Computed values

Task: estimate the r²SCAN result for Fe2KAs2 (I4/mmm) (under uniaxial strain of +0.5% in the [100] direction).
Answer: density of states within about 0.2 eV of the Fermi level 0.610 states/eV per atom, spin polarisation near the Fermi level -29.61 % and largest spin moment on one atom 1.367 μB

Q: What does PET-OMAD-S (machine-learned potential) give for ordered Sn1.5Si0.5C3 (R3m)?
A: The volume is 13.1 Å³/atom.

Q: What does HSE06@PBE give for GeCO4 (P2) (at the lattice parameters of SiCO4)?
A: The calculated band gap is 6.16 eV.

Q: What does PBE give for NiAs-type CrTe (strained +5.4% in shear between [1-100] and [0001])?
A: The mean distance to the nearest neighbour is 2.788 Å, the shortest distance from Te to its first shell of neighbours is 2.781 Å and the longest distance from Te to its first shell of neighbours is 2.924 Å.

Q: What does LDA give for TaNbCo6 (P4/mmm) (+1.6% biaxial strain in the (001) plane, other dimensions held)?
A: The calculated band gap is 0.00 eV.

Q: What does HSE06@PBE give for La2NCl3 (Ibam) (+1% equibiaxial strain in (001), other strain components zero)?
A: The calculated band gap is 4.81 eV.

Q: What does TPSS give for NbW (I41/amd)?
A: The density of states at the Fermi level is 0.674 states/eV per atom.

Q: What does SevenNet-0 (machine-learned potential) give for PdCo4Fe5 (P4/mmm) (remark: doubtful: it relaxed to a cell whose proportions differ from the given one's by over 8%)?
A: The formation energy is -0.05 eV/atom.

Task: estimate the HSE06 result for a 2D sheet of GeBi2Te4 (remark: doubtful).
Answer: electron affinity 4.72 eV

Task: estimate the GFN1-xTB (tight binding) result for rock-salt GaN (Fm-3m).
Answer: bulk modulus 115 GPa
Experimentally, it has a bulk modulus of 208 GPa (NaCl type, bulk material, high-pressure phase, high-pressure X-ray diffraction).

Q: What does WC give for Mn3CoB4 (Pm)?
A: The density of states within about 0.2 eV of the Fermi level is 0.484 states/eV per atom, the spin polarisation near the Fermi level is -29.71 % and the largest spin moment on one atom is 1.911 μB.

Q: What does rVV10 give for B2NP (P-6m2)?
A: The shear modulus (Hill average) is 39.30 GPa, the Young's modulus (Hill average) is 102.7 GPa, the elastic constant C11 is 408.7 GPa, the elastic constant C12 is 226.4 GPa and the elastic constant C13 is 2.22 GPa.

Q: What does PW91 give for ordered Al0.5In0.5As (P4/mmm)?
A: The density of states within about 0.2 eV of the Fermi level is 0.350 states/eV per atom and the mean Fermi velocity is 9.455 10⁵ m/s.

Task: estimate the RPBE result for Mn2P (P-62m).
Answer: volume 12.0 Å³/atom
As measured, it has a volume of 12.26 Å³/atom (diffraction).

Q: What does r²SCAN give for AlGaAsSb (I2_12_12_1)?
A: The lattice constant a is 5.920 Å, the lattice constant b is 5.924 Å, the lattice constant c is 11.79 Å, the density is 4.713 g/cm³ and the mean distance to the nearest neighbour is 2.517 Å.

Task: estimate the PET-MAD-S 1.6 (machine-learned potential) result for CdSrBaAs2 (P3m1) (remark: without LO-TO splitting).
Answer: highest zone-center phonon 160 cm-1